DFT results

## GaVZn₂ [#123]
HSE12s+SOC results
lowest optical phonon at the zone centre (negative if imaginary): 156.2 cm⁻¹

## BiS₆SbY₂ [#6]
WC results
remark: doubtful: it includes the strain energy of another functional's geometry
formation energy: -1.22 eV per atom

## Sc2GeTe [R3m]
GGA-PBEsol results
remark: without LO-TO splitting
highest zone-center phonon frequency: 257 cm⁻¹

## Ba2FeInO6 [Fm-3m]
HSEsol results
remark: not the ground state; doubtful
computed band gap: 0.49 eV

## NiCu3Ag2 [P-3m1]
r2SCAN+SOC results
volume: 13.3 Å³ per atom

## AsBaO₃ [#160]
LDA results
remark: doubtful
hole mass (harmonic mean over directions): 2.253 m_e

## Al₂CuW [#139]
OFR2 results
density of states within about 0.2 eV of the Fermi level: 0.971 states/eV per atom
mean Fermi velocity: 2.262 10⁵ m/s

## ordered HfI₀.₅Cl₀.₅Br₂ [#6]
HSE06+D3(BJ) results
formation energy: -1.65 eV per atom

## O₆P₂Pb [#12]
r²SCAN results
mean electron effective mass: 0.62 electron masses

## ordered PbS₀.₂Se₀.₈ [#12]
r2SCAN+rVV10 results
formation energy: -0.69 eV per atom

## O₈Se₃Te [#40]
HSE06+D3(BJ) results
remark: doubtful
hole mass (harmonic mean over directions): 1.279 m_e

## YCu2GeAs [I4mm]
GGA-PBEsol results
remark: without LO-TO splitting
highest zone-center phonon frequency: 245 cm⁻¹

## SiSn [Fmmm], +1.6% biaxial strain in the (010) plane
TM results
volume: 28.2 Å³ per atom

## Ag2Ga2SeSTe2 [C2], -0.5% biaxial strain in the (001) plane
MACE-MPA-0 (machine-learned potential) results
energy relative to the unstrained cell: 0.228 meV/atom
mean in-plane stress, positive in tension: -0.261 GPa

## BiCa₃Pb₆Sb₂ [#12], constrained to the Ca₃In₆BiSb₂ lattice
HISS results
computed band gap: 0.00 eV

## MoSSe [#8]
r2SCAN+rVV10 results
lattice constant a: 12.94 Å
lattice constant b: 3.241 Å
lattice constant c: 9.805 Å
density: 5.913 g/cm³
mean distance to the nearest neighbour: 2.441 Å
β of the conventional cell: 122.0 °

## zircon-type BiO₄V, +4.5% [001] uniaxial strain
r2SCAN50 results
computed smallest direct gap: 6.568 eV

## CaBiS2Cl [C2/m]
WC results
volume: 25.9 Å³ per atom

## L12 CrPt₃ [#221]
r²SCAN results
lattice constant a: 3.896 Å
density: 17.89 g/cm³
mean distance to the nearest neighbour: 2.755 Å
measured: a = 3.874 Å (quoted Cr-Cr distance along the cube edge)

## ZnB2O4 [C2/c]
HSE results
density: 4.340 g/cm³
mean distance to the nearest neighbour: 1.533 Å
lattice constant b: 5.912 Å
lattice constant c: 4.362 Å
β of the conventional cell: 104.3 °
mean distance from the Zn site to its 6 nearest neighbours: 2.231 Å
measured: ZnB2O4 (phase not stated): density 4.2 g/cm³ (single crystal)

## BaAl2O4 [Ama2], +2% biaxial strain in the (001) plane
r²SCAN results
static dielectric constant: 11.6

## AlCo₂Mn [#225]
LDA results
volume: 10.7 Å³ per atom

## AlGeP [#156]
PET-MAD-S 1.6 (machine-learned potential) results
bulk modulus: 75 GPa

## Mo₂NbRhTa₂ [#139]
GGA-PBEsol results
formation energy: -0.25 eV per atom

## Al₂Co₃InIr₃Sc₃ [#44]
LDA results
volume: 14.1 Å³ per atom

## BGa₂InN₄ [#6]
rMS-RPBEl results
computed band gap: 1.11 eV

## PSi₂Ti₆ [#189]
MS-PBEl results
density of states within about 0.2 eV of the Fermi level: 0.378 states/eV per atom

## ordered Zn₀.₄Cd₀.₆S₀.₂Se₀.₈ [#44], biaxially strained by +0.75% in the (001) plane
Stillinger-Weber (force field) results
remark: without LO-TO splitting
highest zone-center phonon frequency: 364 cm⁻¹

## Hg5ZnS2Te4 [P3m1]
PET-OMAD-S (machine-learned potential) results
formation energy: -0.18 eV per atom

## BP [#187], -1% [11̄00] uniaxial strain
r2SCAN+rVV10 results
energy relative to the unstrained cell: 2.010 meV/atom
uniaxial stress, positive in tension: -3.908 GPa

## TlSe-type InGaTe2 [I4/mcm]
HISS+SOC results
computed smallest direct gap: 0.299 eV

## AsBr₃I₂Sn₄ [#12]
HSE results
volume: 35.7 Å³ per atom